Simulation summary

r2SCAN predicts that filled skutterudite EuRu₄Sb₁₂ has a spin moment of Eu of 6.87 μB.
B3LYP gives sodium indium telluride (NaInTe₂) (I4/mcm, no. 140) (structure relaxed with r2SCAN+rVV10) a calculated band gap of 1.6 eV.
revPBE gives C14 ScOs₂ a volume of 17 Å³ per atom.
HSE06 gives SrB6 (Pm-3m) (on the r2SCAN structure) a calculated band gap of 0.4 eV. In the lab, SrB6 (Pm-3m) shows a band gap of 1.15 eV (cubic hexaboride, single crystal, ARPES).